How well do first-principles methods describe LiFeSi2O6 clinopyroxene (P21/c)?

### Volume
| source | value | notes |
|---|---|---|
| lab | 10.35 Å³/atom | 200 K, diffraction |
| r²SCAN+U | 10.4 Å³/atom | calculated |

### Néel temperature
| source | value | notes |
|---|---|---|
| lab | 18.5 K | by muon-spin relaxation, on small single crystals |
| r²SCAN+U | 20 K | calculated |